Computed values

monoclinic HfSeTe (No. 10), uniaxially strained by +2.4% along [100], zero transverse strain by MACE-MPA-0+D3(BJ) (machine-learned potential) => lowest Γ-point phonon frequency excluding acoustic modes (imaginary reported as negative) 51.72 cm^-1
orthorhombic TaV7N8 (No. 42) by GGA-PBEsol => cell volume per atom 8.7 Å³/atom
ScSr2TaO6 (Pmm2) by LAK => harmonic average of the effective mass of holes over crystal directions 1.512 m₀
monoclinic CrPdOSe (No. 6) by GGA-PBE => magnetic moment 0.00 Bohr magnetons per atom
monoclinic Re2WMoTe8 (No. 6) by PBE+D3(BJ) => cell parameter a 6.297 Å, b lattice parameter 3.418 Å, lattice constant c 13.68 Å, crystal density 9.474 g cm⁻³, average distance from each atom to its closest neighbor 2.698 Å, β (conventional cell) 95.20 °
Hg2SSe (Cm), +2.4% biaxial strain in the (010) plane by PET-OMAD-S (machine-learned potential) => strain-induced change in total energy 6.953 meV atom⁻¹, direction-averaged in-plane stress σ_ip (positive for tension) 1.707 GPa
monoclinic MgSiO3 (magnesium metasilicate) (No. 12) by GGA-PBEsol => cell volume per atom 9.2 Å³/atom; vs experiment: MgSiO3 (Pbca): volume 10.39 Å³/atom (diffraction)
rock-salt stannous telluride (No. 225), under 2 GPa by r2SCAN meta-GGA => calculated bandgap 0.00 eV; vs experiment: SnTe (rock-salt, Fm-3m) at ambient pressure: band gap 0.3 eV (0 K, direct)
tetragonal ordered CdSe0.8Te0.2 (No. 119) by GGA-PBEsol => cell volume per atom 29.4 Å³/atom
monoclinic TiV2NbO8 (No. 6), -1% (010) biaxial strain by GGA-PBEsol => maximum distance from V to its first-shell neighbors 1.990 Å, relative change in the (010) interplanar spacing 0.603 %
TiS2 (P-3m1), +1.5% biaxial strain in the (0001) plane by PBE+D3(BJ) (remark: doubtful) => D(E) averaged from about 0.2 eV below to about 0.2 eV above E_F 0.155 states/eV per atom
tetragonal TiO2 (titanium(IV) oxide) (No. 137), lattice fixed to that of HfO2 by HSEsol => calculated E_g (direct) 3.535 eV; vs experiment: unstrained TiO2 (anatase, I41/amd): smallest direct gap 3.5 eV
Hf2ZrCN2 (P3m1) by PET-OMAD-S (machine-learned potential) => K_0 239 GPa
tetragonal NbTi3Se8 (No. 115), under 1 GPa by DFT-LDA => cell volume per atom 20.0 Å³/atom
rhombohedral ScAlO3 (scandium orthoaluminate) (No. 161) by GGA-PBEsol (remark: doubtful) => electron band mass 2.86 m₀
HfSSe, 2D sheet by HSE06 hybrid DFT (remark: doubtful) => ionization potential (IP) 6.10 eV
ZrPCl (P3m1), -1.2% biaxial strain in the (0001) plane by DFT-LDA => cell volume per atom 21.6 Å³/atom
trigonal ordered Hf0.5Ti0.5Cl3 (No. 149), under 3 GPa by PBE+D3(BJ) => D(E) averaged from about 0.2 eV below to about 0.2 eV above E_F 0.674 states/eV per atom, spin polarisation in the vicinity of the Fermi level 99.71 %, largest local magnetic moment (spin contribution) 1.257 μ_B
orthorhombic CaPbZr2O6 (No. 25) by MACE-MPA-0 (machine-learned potential) => lowest Γ-point phonon frequency excluding acoustic modes (imaginary reported as negative) 35.68 cm^-1
HfTaV2Si4 (Pmmm), on the lattice of HfTaTi2Si4 by GGA-PBEsol => calculated bandgap 0.00 eV
monoclinic BaSeO (No. 9) by GGA-PBEsol => cell volume per atom 24.5 Å³/atom
chalcopyrite MgSiN2 (I-42d) by r2SCAN meta-GGA => cell volume per atom 10.6 Å³/atom
trigonal Zr2HfO6 (No. 164), lattice fixed to that of Zr2TiO6 by LAK => electron band mass 0.92 m₀
HfZrSeS3O2, 2D sheet by GGA-PBE => calculated E_g (direct) 1.411 eV
trigonal ordered In0.5Al0.5Sb (No. 156), uniaxially strained by +1.5% along [11-20], zero transverse strain by r2SCAN meta-GGA => lowest Γ-point phonon frequency excluding acoustic modes (imaginary reported as negative) 40.39 cm^-1
SnGe5S3Se3, 2D sheet by HSEsol (remark: doubtful: the k-points may have missed a band edge, or a crossing of bands) => calculated bandgap 1.64 eV
CaAl2Si2 (P-3m1) by r2SCAN meta-GGA => D(E) averaged from about 0.2 eV below to about 0.2 eV above E_F 0.089 states/eV per atom
rhombohedral RbLiTa2O6 (No. 155) by GLLB-SC (remark: doubtful) => harmonic average of the effective mass of holes over crystal directions 2.268 m₀
cubic VFe (No. 221) by DFT-LDA => K_0 268 GPa; vs experiment: bulk modulus 176 GPa (ultrasonic pulse-echo)
SnTiO2S (P4/mmm) by DFT-LDA => D(E) averaged from about 0.2 eV below to about 0.2 eV above E_F 0.099 states/eV per atom
hexagonal Lu2Ni12P7 (No. 174), +3% (0001) biaxial strain by r2SCAN meta-GGA => D(E) averaged from about 0.4 eV below to about 0.4 eV above E_F 0.528 states/eV per atom
Y2Sc2InN5 (Cm) by revPBE => calculated bandgap 1.03 eV